1. WSnS2Te2 (Imm2), (100) plane strained biaxially by +0.5%: GGA-PBEsol cell volume per atom 27.8 Å³/atom
2. chromium disilicide (CrSi2) (Fm-3m): MACE-MPA-0 (machine-learned potential) cell volume per atom 13.7 Å³/atom; vs experimental value: CrSi2 (P6422): volume = 12.02 Å³/atom (diffraction)
3. HfTaNbN3 (Imm2): PET-OMat-S (machine-learned potential) cell volume per atom 11.2 Å³/atom
4. SrZn2Sb2 (P-3m1), uniaxial strain ∥ [11-20]: +3%: GGA-PBEsol cell volume per atom 26.7 Å³/atom; vs experimental value: unstrained SrZn2Sb2 (P-3m1): volume = 27.06 Å³/atom (diffraction)
5. ordered Ta0.875Nb0.125C (C2/m), (001) plane strained biaxially by +2%: PET-OMat-S (machine-learned potential) cell volume per atom 11.5 Å³/atom
6. ordered MoSe1.25Te0.75 (Pm): r2SCAN+D3(BJ)-ATM cell volume per atom 22.8 Å³/atom
7. HgTe (F-43m): GGA-PBE cell volume per atom 37.2 Å³/atom; vs experimental value: volume = 33.50 Å³/atom (diffraction)
8. SiO2 (P1), -1.2% biaxial strain in the (001) plane: PET-MAD-S 1.6 (machine-learned potential) cell volume per atom 16.8 Å³/atom; vs experimental value: unstrained SiO2 (P1): volume = 14.74 Å³/atom (diffraction)
9. Li2FeSe3 (Cm): GGA-PBEsol cell volume per atom 21.3 Å³/atom
10. Ba2CuO2Te (P4/mmm), uniaxial strain ∥ [001]: +0.5%: PET-OMat-S (machine-learned potential) cell volume per atom 22.9 Å³/atom
11. Ba3RhMn2O9 (R3m): PET-OMat-S (machine-learned potential) cell volume per atom 13.9 Å³/atom
12. Au3Ag2Sn (C2/m), (001) plane strained biaxially by -2.4%: GGA-PBEsol cell volume per atom 17.4 Å³/atom